Computed values

* ordered Ge0.375Si0.625 [Amm2], uniaxial strain ∥ [010]: -0.8%: LDA (remark: without LO-TO splitting) maximum zone-center phonon frequency (no LO-TO splitting) 483 1/cm
* Sn3MgO4 [Pm]: PW91 (remark: doubtful: it includes the strain energy of another functional's geometry) ΔHf -1.52 eV atom⁻¹
* Rb2AgMnF6 [Fm-3m], +1.6% uniaxial strain along [111], other dimensions held: vdW-DF-cx electronic density of states near the Fermi level (within about 0.2 eV) 0.226 states/eV per atom, spin polarization near the Fermi level 100 %, maximum local spin moment 3.662 μ_B
* β-tantalum [P42/mnm], uniaxial strain ∥ [001]: -3%: SevenNet-l3i5 (machine-learned potential) atomic volume 18.6 Å³ per atom [experiment: unstrained Ta (P-421m): volume 18.41 Å³/atom (diffraction)]
* Al8Fe4Th [I4/mmm]: PBEsol bulk elastic modulus 136 GPa
* Al4Mn2O9 [Pbam]: r2SCAN calculated gap between occupied and unoccupied bands at the sampled k-points (may overestimate the band gap, reported as 0 below 0.1 eV) 0.65 eV
* NbYSe2Te2 [P-6m2], P = 4 GPa: r2SCAN+D3(BJ) change in cell volume -8.051 %
* GaTe, sheet, +1.5% biaxial strain in its plane: PBE (remark: without LO-TO splitting) maximum zone-center phonon frequency (no LO-TO splitting) 271 1/cm